Calculated properties

Sn4BNS2 (space group P-3m1)
functional: PET-OMat-S (machine-learned potential)
volume per atom: 19.8 Å³/atom

rocksalt ZnO, +1.6% equibiaxial strain in (001)
functional: rigid-ion Morse (force field)
volume per atom: 9.2 Å³/atom
observed: unstrained ZnO (P63mc): volume 11.90 Å³/atom (298 K, diffraction)

La2Cl3Br3 (space group P-6)
functional: PBEsol
calculated lowest direct band-gap energy E_dir: 3.560 eV

RuCo2Cu (space group Cm), +1.5% equibiaxial strain in (100)
functional: PBEsol
magnetic moment: 0.89 μB per atom

TaMoC2 (space group C2/m)
functional: PBEsol
formation energy: -0.31 eV atom⁻¹

In8SeSTe6 (space group Cmm2), external pressure of 2 GPa
functional: r2SCAN
unit-cell edge length a: 7.001 Å
lattice parameter b: 11.68 Å
c: 11.62 Å
D_calc: 6.276 g/cm3
mean nearest-neighbour distance: 2.880 Å
minimum distance from Te to its nearest neighbors: 2.806 Å

Heusler LuCu2In (space group Fm-3m)
functional: PBE
formation energy: -0.30 eV atom⁻¹

PbBi (space group Fm-3m)
functional: MS2
volume per atom: 32.5 Å³/atom